compound	space group	case	expt.	theory	remark	result
tetragonal VMnPt₄Al₂	P4mm, no. 99	+1.5% shear deformation between [100] and [001]	-	PBEsol	-	mean nearest-neighbor separation 2.663 angstrom; smallest first-neighbour distance of manganese 2.658 angstrom; maximum distance from Mn to its first-shell neighbors 2.791 angstrom
Fe5CoRh2	P42/mmc	-	-	PBEsol	-	volumetric mass density 9.322 g cm⁻³; mean nearest-neighbor separation 2.480 angstrom; unit-cell edge length a 5.792 angstrom; unit-cell parameter c 5.778 angstrom
WAg	Pm-3m	at 6 GPa	-	PBEsol+SOC	-	D(E) averaged from about 0.2 eV below to about 0.2 eV above EF 1.186 states/eV per atom; average vF 3.559 10⁵ m/s
YLu2TaO7	Cmcm	+0.75% biaxial strain in the (001) plane	-	SevenNet-0 (machine-learned potential)	-	average volume per atom 13.1 Å^3/atom
rhombohedral Al₄ZrTi₂O₁₂	R3̄, no. 148	uniaxial [112̄0] strain of +1.5%	-	PET-OMat-S (machine-learned potential)	-	average volume per atom 10.1 Å^3/atom
orthorhombic AuInS₂	Pna2₁, no. 33	-	-	PET-OMat-S (machine-learned potential)	-	formation enthalpy -0.36 eV atom⁻¹
orthorhombic RhCo₃Ni₂	Amm2, no. 38	-	-	r2SCAN	-	volumetric mass density 9.720 g cm⁻³; mean nearest-neighbor separation 2.463 angstrom; unit-cell edge length a 4.082 angstrom; b 2.563 angstrom; unit-cell parameter c 12.97 angstrom; mean bond length between the Rh site and its 12 nearest neighbours 2.544 angstrom
trigonal barium manganese trioxide (BaMnO₃)	P3̄m1, no. 164	-	BaMnO3 (P63/mmc): highest zone-centre phonon = 660 cm⁻¹ (300 K, Raman scattering)	PBEsol	not the ground state; without LO-TO splitting	ω_max(Γ) 658 cm⁻¹
hexagonal NbMoIr₆	P6̄m2, no. 187	uniaxial [11̄00] strain of +2.4%	-	revTPSS	doubtful: the average over energy may be far from the value at the Fermi level itself, and can even change the other way	D(E) averaged from about 0.2 eV below to about 0.2 eV above EF 0.493 states/eV per atom
tetragonal carbon diselenide (CSe₂)	P4₂/mnm, no. 136	at 1 GPa	-	optB86b-vdW	doubtful	average electron effective mass 1.05 m_0
hcp copper	-	-	Cu (phase not stated): Debye temperature = 343 K (low temperature limit)	GFN1-xTB (tight binding)	-	Debye temperature derived from elastic moduli 222.1 K
tetragonal La₂Y₂In₂O	I4/mmm, no. 139	-	-	PBEsol+SOC	doubtful: the average over energy may be far from the value at the Fermi level itself, and can even change the other way	D(E) averaged from about 0.2 eV below to about 0.2 eV above EF 0.694 states/eV per atom